Ga3Rb (I-4m2, #119), (100)-plane biaxial strain: -2.4%
functional: SevenNet-0+D3(BJ) (machine-learned potential)
volume: 24 A^3/atom

V4BiAgO12 (P-1, #2)
functional: HSE03
theoretical lowest direct bandgap: 2.503 eV

GeSi4C4Sn (R3m, #160), (0001)-plane biaxial strain: +1.6%
functional: PBE
density of states within about 0.2 eV of the Fermi energy: 0.115 states/eV per atom
avg. in-plane stress (+ = tension): 4.405 GPa

TiSiO4 (Pmc2_1, #26)
functional: MACE-MPA-0 (machine-learned potential)
remark: without LO-TO splitting
maximum zone-center phonon frequency (no LO-TO splitting): 1068 1/cm

Ti2TaC2Si (P3m1, #156), +1.5% shear deformation between [1-100] and [11-20]
functional: r2SCAN
theoretical bandgap energy: 0.0 eV

Pd3CoSiGe3 (Pm, #6)
functional: PBEsol
mass per unit volume: 8.828 g/cm³
mean nearest-neighbour (NN) spacing: 2.404 Å
a: 5.602 Å
unit-cell edge length b: 3.411 Å
c-axis length: 6.144 Å
lattice parameter β (conventional cell): 90.30 degrees

ordered Sn0.2Si0.8C (I-4, #82)
functional: HSE06@PBE
theoretical bandgap energy: 2.5 eV

alpha-Sn (Fd-3m)
functional: r2SCAN
volume: 35 A^3/atom
expt.: volume = 34.19 Å³/atom (diffraction)

Nb5TaC6 (P-6, #174), (0001)-plane biaxial strain: +1%
functional: PBEsol
volume: 12 A^3/atom

rhombohedral NbKO3 (R3m, #160), (0001)-plane biaxial strain: +0.8%
functional: PBE
theoretical bandgap energy: 2.5 eV

Li2AgAl (F-43m), on the lattice of Li2AgSn
functional: PBEsol
remark: without LO-TO splitting
maximum zone-center phonon frequency (no LO-TO splitting): 352 1/cm

VWSe4, sheet, on the lattice of MoWSe4
functional: PBEsol
remark: doubtful
spin polarization around the Fermi energy: -13.61 %

IrPt4Al7 (P2/m), at 8 GPa
functional: PET-OMAD-S (machine-learned potential)
volume: 16 A^3/atom

V2NiBaO7 (Pmmn, #59)
functional: r2SCAN
maximum spin magnetic moment on a single atom: 1.710 Bohr magnetons

FeMnCdPb (P4mm)
functional: WC
density of states within about 0.2 eV of the Fermi energy: 0.873 states/eV per atom
mean carrier speed at the Fermi energy: 2.659 10⁵ m/s
spin polarization around the Fermi energy: -61.67 %
maximum spin magnetic moment on a single atom: 3.560 Bohr magnetons

Ag2NaSbS4 (I-42m, #121)
functional: HSE06@PBE
theoretical bandgap energy: 1.7 eV

Ta2CS (R-3m, #166), (10-10)-plane biaxial strain: -2.4%
functional: PBEsol
density of states within about 0.2 eV of the Fermi energy: 0.326 states/eV per atom
mean carrier speed at the Fermi energy: 5.899 10⁵ m/s
E(ε) − E(0): 22.06 meV/atom
avg. in-plane stress (+ = tension): -11.13 GPa

CdZnTe2 (P3m1)
functional: PBEsol
C13: 28.30 GPa
C33: 86.81 GPa
C44: 14.63 GPa
Poisson's ratio ν_H in the Hill approximation: 0.327
speed of sound (longitudinal, polycrystalline): 3.423 km/s
v_t (polycrystal): 1.737 km/s

HfAl2SrO6 (R32, #155), at 12 GPa
functional: PBE0
theoretical bandgap energy: 6.3 eV

LiMgP (P-62m, #189)
functional: HSEsol
theoretical lowest direct bandgap: 1.227 eV

ordered W0.125Mo0.875N (Cm, #8), (010)-plane biaxial strain: +3%
functional: r2SCAN
largest Mo–ligand distance in the first coordination shell: 2.346 Å
out-of-plane strain normal to (010): -1.671 %

YLaO3 (P3m1, #156)
functional: HSE06@PBE
theoretical bandgap energy: 5.9 eV

Sn8AgCo (C222, #21)
functional: PBEsol
mass per unit volume: 7.984 g/cm³
mean nearest-neighbour (NN) spacing: 2.682 Å
a: 6.419 Å
unit-cell edge length b: 11.38 Å
c-axis length: 6.356 Å
mean Ag-site bond distance (CN = 8): 2.877 Å

Sn2GeSi5 (Pm)
functional: PBE
remark: doubtful: the gap is so narrow that the bands may be inverted
harmonic mean of the directional hole effective masses: 0.121 m_e